SrZn3 (C2/m); DFT (r2SCAN); volume: 20.2 Å³ per atom
NiV2O6 (C2/c), (001) surface, 10.6 Å film; DFT-PBEsol; total magnetic moment per atom: 0.22 μ_B/atom
CsRbMgSn (Amm2), neutral Mg vacancy, 32-atom cell, from the pure elements; SevenNet-0 (machine-learned potential); ΔE_f: 0.77 eV
WCo5Al4 (P4/mmm, No. 123); PET-OMat-S (machine-learned potential) (remark: without LO-TO splitting); highest phonon wavenumber at q = 0 (without LO–TO splitting): 396 cm-1
YScN2 (I41/amd, No. 141); DFT (r2SCAN); calculated minimum direct energy gap: 0.462 eV
Cu5ZnO8 (F-43m, No. 216); PBEsol+DMFT; largest lasting magnetic moment of any d shell in the paramagnetic regime: 1.643 Bohr magnetons; max. d-shell μ_inst: 1.721 Bohr magnetons
Ba2LuBiO6 (C2/m), Ge substituting for Bi, 1 in 4; DFT (r2SCAN); total spin moment per cell: 1 Bohr magnetons; highest spin magnetic moment among all atomic sites: 0.193 Bohr magnetons
SrAs2SeS3 (P1, No. 1); TM; volume: 26.3 Å³ per atom
Ge6S3SeTe2 (Pm, No. 6), neutral S vacancy (V_S) (site 3 of 3), 24-atom cell; hybrid DFT (HSE06); calculated widest DOS gap near the Fermi level E_F: 0.467 eV; calculated highest occupied to lowest unoccupied eigenvalue gap: 0.467 eV
Zr5Si4 (P63/mcm, No. 193), As-for-Si substitution (As_Si) (13-fold site), 1 in 16; GAM (remark: doubtful: it includes the strain energy of another functional's geometry); energy of substitution: 0.15 eV
α-MoB2, N-for-B substitution (N_B), 6.25% N; hybrid DFT (HSE06); density of states N(E) averaged over approximately E_F ± 0.4 eV: 0.261 states/eV per atom
HfNb3Rh12 (Im-3m, No. 229); TM; density of states N(E) averaged over approximately E_F ± 0.4 eV: 0.660 states/eV per atom
(010) Cu2SiSeTe2 surface (Cmc21, No. 36), 10.5 Å film; hybrid DFT (HSE06); valence band maximum below the vacuum level: 5.26 eV
Ru2PtCuAl2 (Cmmm, No. 65), neutral Al vacancy (V_Al), 24-atom cell; DFT-PBEsol; density of states N(E) averaged over approximately E_F ± 0.4 eV: 0.936 states/eV per atom
Cu2HfSe3 (P21/m), sheet, 1 layer; vdW-DF-C09; valence band maximum below the vacuum level: 5.00 eV
Sc2Ni2Zn, (010) surface slab, about 8 Å thick (on the ordered crystal's own axes), with Pt for the outermost Ni; DFT (r2SCAN) (remark: doubtful); E_vac − E_F: 4.16 eV
A15 V3Ir (Pm-3n, No. 223), W-for-Ir substitution (W_Ir), 1 in 8; HISS; density of states N(E) averaged over approximately E_F ± 0.4 eV: 0.425 states/eV per atom
AlNbO4 (P21212, No. 18); DFT (r2SCAN); volume: 10.2 Å³ per atom
tetragonal perovskite SrHfO3; DD-r²SCANH; calculated widest DOS gap near the Fermi level E_F: 6.730 eV; calculated highest occupied to lowest unoccupied eigenvalue gap: 6.730 eV [expt.: SrHfO3 (cubic perovskite, Pm-3m): band gap = 6.1 eV]
MgTe (R3m); HSE12; calculated widest DOS gap near the Fermi level E_F: 3.598 eV; calculated highest occupied to lowest unoccupied eigenvalue gap: 3.598 eV [expt.: MgTe (F-43m): band gap = 3.5 eV (quoted in the Experimental column of Table 1)]
W2IrRh3Al2 (I4mm); DFT (LDA); volume: 13.6 Å³ per atom
PtAgCu2 (P4/mmm), (110) surface, 5.9 Å film; r²SCAN+SOC (remark: doubtful); density of states N(E) averaged over approximately E_F ± 0.2 eV: 0.385 states/eV per atom
LaPdGe2 (Cmcm), (001) surface, 8.8 Å film; HISS; calculated E_g: 0.00 eV
CdIrRhAl (F-43m, No. 216); DFT-PBEsol; volume: 14.8 Å³ per atom